## BaAl2GeSi (space group P4/mmm), nonmagnetic calculation
r²SCAN results
formation energy from the elements: -0.42 eV/atom

## Ta3AlC2 MAX phase
r²SCAN results
formation energy from the elements: -0.65 eV/atom

## NiAs2O6 (space group P-31m)
r2SCAN+U results
formation energy from the elements: -1.42 eV/atom

## Heusler Co2TiGe
r²SCAN results
formation energy from the elements: -0.50 eV/atom
experiment: formation enthalpy = -237 kJ/mol (give or take 0.039, at 298 K, by direct synthesis calorimetry)

## WOsAl2Si2 (space group P4/mmm)
r²SCAN results
formation energy from the elements: -0.42 eV/atom

## Mg3ZnO4 (space group Cmmm)
r2SCANh results
formation energy from the elements: -2.64 eV/atom

## LiBC4N4 (space group P-43m)
r²SCAN results
formation energy from the elements: -0.03 eV/atom

## RaCaI4 (space group P2/c)
HSEsol results
formation energy from the elements: -1.86 eV/atom

## MnO(SO4) (space group C2/c)
r2SCAN+rVV10 results
formation energy from the elements: -1.58 eV/atom

## GaBN2 (space group Pna2_1)
PBE results
formation energy from the elements: -0.63 eV/atom

## Mg2CdP2 (space group P-3m1)
r²SCAN results
formation energy from the elements: -0.56 eV/atom

## KRh2As2 (space group I4/mmm)
r²SCAN results
formation energy from the elements: -0.71 eV/atom

## EuGa2 (space group P6/mmm)
PBE results
formation energy from the elements: -0.56 eV/atom

## Lu2TeO6 (space group P2_12_12)
PBE results
formation energy from the elements: -2.46 eV/atom

## Sr2NbMoO6 (space group I4/m)
HSE06 results
formation energy from the elements: -2.74 eV/atom

## ScZr2Cl7 (space group P312)
r2SCAN+rVV10 results
formation energy from the elements: -2.21 eV/atom